Compound, Symmetry, Method, Remark, Result, lab value
Cu2InO4Sc, No. 164, MACE-MPA-0 (machine-learned potential), -, VRH shear modulus G 36.15 GPa; E_Hill 98.80 GPa; C11 175.5 GPa; C12 71.13 GPa; C13 86.01 GPa; C33 316.1 GPa, -
Tl, No. 229, PET-MAD-S 1.6 (machine-learned potential), -, VRH shear modulus G 3.11 GPa; E_Hill 8.97 GPa; C11 29.31 GPa; C12 26.27 GPa; C44 4.99 GPa, "C11 = 43 GPa (at 523 K, by inelastic neutron scattering), C12 = 39 GPa (at 523 K, by inelastic neutron scattering), C44 = 12 GPa (at 523 K, by inelastic neutron scattering); Tl (P63/mmc): shear modulus = 2.7 GPa, Young's modulus = 7.9 GPa (293 K, low reliability)"
InGa3AlSb5, Imm2, GGA-PBE, doubtful, VRH shear modulus G 23.71 GPa; E_Hill 60.21 GPa; Hill-averaged Poisson ratio 0.270; empirical-model Hv 3.581 GPa; vL (polycrystal) 3.845 km/s; polycrystalline shear wave velocity 2.160 km/s, -
PtSn2Zn, No. 164, SevenNet-0 (machine-learned potential), -, VRH shear modulus G 14.90 GPa; E_Hill 41.70 GPa; C11 80.40 GPa; C12 61.79 GPa; C13 47.93 GPa; C33 159.4 GPa, -
lonsdaleite (C), No. 194, GFN1-xTB (tight binding), -, VRH shear modulus G 513.4 GPa; E_Hill 1164 GPa; C11 1258 GPa; C12 215.1 GPa; C13 94.82 GPa, "C (diamond, Fd-3m): shear modulus = 535.7 GPa, Young's modulus = 1000 GPa"
trigonal Te, No. 154, SevenNet-0 (machine-learned potential), doubtful: it relaxed to a cell whose proportions differ from the given one's by over 8%, VRH shear modulus G 7.77 GPa; E_Hill 22.18 GPa; C11 59.05 GPa; C12 44.50 GPa; C13 46.52 GPa; C33 59.07 GPa, "shear modulus = 16.7 GPa (polycrystal, 298 K), Young's modulus = 41 GPa, C11 = 34.4 GPa (trigonal, single crystal, 298 K), C12 = 8.45 GPa (single crystal), C13 = 25.7 GPa (trigonal, single crystal, 298 K), C33 = 70.8 GPa (single crystal)"
ordered GaTe0.25Se0.75, No. 156, PET-OMat-S+D3(BJ) (machine-learned potential), -, VRH shear modulus G 17.83 GPa; E_Hill 44.65 GPa; C11 84.52 GPa; C12 24.38 GPa; C13 11.00 GPa; C33 36.22 GPa, -
Ta2O5, I4/mmm, GGA-PBEsol, -, VRH shear modulus G 54.79 GPa; E_Hill 147.3 GPa; energy relative to the Cmmm phase 149.8 meV atom⁻¹, "Ta2O5 (phase not stated): shear modulus = 58 GPa (effective C44 of textured sputtered film, surface acoustic waves), Young's modulus = 117 GPa (solid (dense) thin film)"